compound	space group	system	theory	remark	result	experiment
YB$_{2}$C	#55	(010) slab, t$_{film}$ = 6.8 Å	optB86b-vdW	-	electronic density of states near the Fermi level (within about 0.2 eV) 0.352 states/eV per atom	-
InScSe$_{2}$	#166	$\mathrm{V_{Se}}^{0}$ defect, 28 atoms/cell	r2SCAN	-	average outward movement of the atoms coordinating the defect site 0.171 angstrom; maximum host-atom displacement 0.628 angstrom	-
La2Fe2Al2C	C2/m	(010) surface, 6.3 Å film	r²SCAN+rVV10	-	surface energy per unit area 1.9 J m-2	-
Ir$_{8}$RhTi$_{3}$	#10	-	r²SCAN+rVV10	-	formation enthalpy -0.8 eV atom⁻¹	-
Zn$_{2}$KCsAs$_{2}$	#164	-	PBEsol	-	cell volume per atom 28 Å³ per atom	-
Zn$_{2}$Ca$_{2}$SrSi$_{2}$	#166	-	PBEsol	-	lowest ω$_{opt}$(Γ) (< 0 if imaginary) 60.38 cm-1	-
GaPtZr	#189	-	PBEsol	-	electronic density of states near the Fermi level (within about 0.4 eV) 0.357 states/eV per atom	-
Mg2Ni3As	P63/mmc	(10-10) surface, 12.9 Å film	HSEsol	-	workfunction 4.0 eV	-
BaPdI4O12	P1	F substituting for O (site 4 of 12), 4.17% F	HSEsol	-	calculated maximum gap around the Fermi energy 1.669 eV; calculated HOMO-LUMO gap 1.669 eV; cell spin magnetic moment 1 Bohr magnetons; maximum local spin moment 0.464 Bohr magnetons	undoped BaPdI4O12 (P1): band gap 1.97 eV (UV-vis diffuse reflectance)
Al$_{4}$Au$_{7}$PtHf$_{4}$	#44	pair in the close arrangement	PBEsol	-	electronic density of states near the Fermi level (within about 0.4 eV) 0.292 states/eV per atom	-
VInMgCl$_{6}$	#149	(11-20) slab, t$_{film}$ = 6.3 Å	r2SCAN	doubtful: the reference from which the result counts may be unsound	surface energy per unit area 0.2 J m-2	-
6R-tantalum diselenide	-	$\mathrm{Pb_{Ta}}$ defect (site 2 of 2), on 1 of 8 sublattice sites	LDA	doubtful: it includes the strain energy of another functional's geometry	ΔE$_{sub}$ 4.0 eV	-